| Crystal | Space group | Case | Functional | Remark | Result | experiment |
|---|---|---|---|---|---|---|
| Sc2TaPt3 | Immm, orthorhombic | - | r2SCAN+SOC | - | volume 18 A^3/atom | - |
| Ti2PtAl3 | P3m1, trigonal | - | r2SCAN+SOC | - | volume 16 A^3/atom | - |
| LaAuGa2 | R-3m, rhombohedral | (0001)-plane biaxial strain: +3% | PET-MAD-S 1.6 (machine-learned potential) | - | strain energy 20.39 meV per atom; mean in-plane stress σ∥ (positive = tensile) 4.645 GPa | - |
| Pt3Ag2 | C2/m, monoclinic | - | PBEsol | - | electronic DOS in a window of about ±0.4 eV centered on the Fermi energy 0.806 states/eV per atom | - |
| Al3BSb3As | Amm2, orthorhombic | - | SevenNet-0 (machine-learned potential) | - | B0 64 GPa | - |
| ordered InP0.4As0.6 | I-4m2, tetragonal | - | PBEsol+D3(BJ) | doubtful: the gap is so narrow that the bands may be inverted | electron effective mass m* 0.02 m₀ | - |
| ordered NaBeP0.5As0.5 | P-6m2, hexagonal | - | PET-OMat-S (machine-learned potential) | - | formation energy -0.4 eV/atom | - |
| VRhZn | P4/nmm, tetragonal | biaxially strained by -3% in the (001) plane, cell otherwise fixed | PBEsol | - | strain energy 36.28 meV per atom; mean in-plane stress σ∥ (positive = tensile) -15.82 GPa | - |
| NiCuAl | Cmcm, orthorhombic | (010)-plane biaxial strain: +2.4% | PET-OMat-S (machine-learned potential) | - | volume 12 A^3/atom | - |
| Bi2GeS | I-42d, tetragonal | - | PET-MAD-S 1.6 (machine-learned potential) | without LO-TO splitting | highest Γ-point phonon frequency 199 cm-1 | - |
| VPd2Pt | P4/mmm | -0.8% biaxial strain in the (100) plane | LDA | - | magnetic moment 0.3 μ_B/atom | - |
| RbTaF3 | Pm-3m, cubic | - | PBEsol | - | electronic DOS in a window of about ±0.2 eV centered on the Fermi energy 1.086 states/eV per atom | - |
| CsRbGeF4Br2 | I-4m2, tetragonal | - | PBEsol | doubtful | hole effective mass (harmonic mean over directions) 3.032 m₀ | - |
| KBe2BO3F2 | R32, rhombohedral | (10-10)-plane biaxial strain: -0.75% | PBEsol | - | volume 12 A^3/atom | unstrained KBe2BO3F2 (R32): volume 11.78 Å³/atom (diffraction) |
| CsNa2BiBr6 | R3 | - | PET-OMat-S (machine-learned potential) | - | volume 37 A^3/atom | - |
| TaTiCrRu | P4mm, tetragonal | - | PBEsol | - | formation energy -0.3 eV/atom | - |
| Cu2MgIn2Se5 | Cm, monoclinic | - | SCAN0 | - | calculated minimum vertical band gap 1.680 eV | - |
| ZnAg5 | P4/mmm, tetragonal | - | PBEsol | - | calculated bandgap 0.0 eV | - |
| GaAl2N3 | I-4m2, tetragonal | (001)-plane biaxial strain: -1% | MS2 | doubtful | hole effective mass (harmonic mean over directions) 0.575 m₀ | - |
| Si3C | R3m | - | r2SCAN+rVV10 | - | electronic DOS in a window of about ±0.2 eV centered on the Fermi energy 0.158 states/eV per atom; mean Fermi velocity ⟨vF⟩ 6.373 10⁵ m/s | - |
| K2H2Se | C2/c, monoclinic | - | PBEsol+SOC | - | lowest optical-branch frequency at the BZ center (negative for an imaginary mode) -105.7 cm-1 | - |
| Co2NbSi2 | I4/mmm, tetragonal | (100)-plane biaxial strain: +2.4% | r2SCAN | - | electronic DOS in a window of about ±0.2 eV centered on the Fermi energy 0.467 states/eV per atom; strain energy 17.16 meV per atom; mean in-plane stress σ∥ (positive = tensile) 8.718 GPa | - |
| YIr2Al3 | P6/mmm | - | LAK | - | volume 17 A^3/atom | - |
| ordered Mg0.4Cd0.6S0.6Se0.4 | R3m, rhombohedral | (0001)-plane biaxial strain: +3% | HSE06 | - | strain perpendicular to the (0001) plane -2.334 % | - |